When Zr$_2$CN (P4/mmm) (+3% uniaxial strain along [001]) is calculated with PBEsol, the cell parameter a is 3.248 angstrom, the lattice parameter c is 4.749 angstrom, the density ρ is 6.910 g/cm³, the nearest-neighbor distance averaged over all atoms is 2.297 angstrom, the minimum first-shell distance around C is 2.297 angstrom and the maximum first-shell C–neighbour separation r$_{max}$ is 2.375 angstrom.
We ran PBE on ordered Al$_{0.5}$In$_{1.5}$O$_3$ (R3) (-3% biaxial strain in the (10-10) plane) and found that its effective mass of electrons is 0.21 m_e.
We ran PBE on orthorhombic magnesium germanium nitride (-0.75% biaxial strain in the (001) plane) and found that its calculated smallest valence-to-conduction band gap at the same k-point is 2.987 eV. Measurements on MgGeN2 (Pna21) find a band gap of 4.28 eV (film, optical transmittance).
When rock-salt cadmium(II) selenide is calculated with PBE+D3(BJ), the mean atomic volume is 22.7 Å³/atom. In experiments on CdSe (P63mc), the volume is 28.05 Å³/atom (diffraction).
When ordered Ga$_{0.75}$Al$_{0.25}$Sb (P$\bar{4}$m2) is calculated with PBEsol, the ΔE$_f$ is -0.12 eV/atom.
When Hf$_2$VCN$_2$ (Imm2) (-4.5% biaxial strain in the (010) plane) is calculated with PET-OMAD-S (machine-learned potential) (remark: not the ground state), the E$_{strain}$ is 95.88 meV per atom and the mean in-plane stress (negative in compression) is -35.96 GPa.
We ran SCAN on Mg$_2$Ag$_3$In$_3$ (P$\bar{6}$m2) and found that its density of electronic states g(E) within roughly 0.2 eV on either side of the Fermi level is 0.281 states/eV per atom.
When Sc$_2$AlBiO$_6$ (R3) is calculated with SevenNet-0 (machine-learned potential), the Voigt–Reuss–Hill shear modulus is 60.88 GPa, the Hill Young's modulus E$_H$ is 161.2 GPa, the single-crystal elastic constant C11 is 254.5 GPa, the single-crystal elastic constant C12 is 127.3 GPa, the single-crystal elastic constant C13 is 104.1 GPa and the single-crystal elastic constant C33 is 204.8 GPa.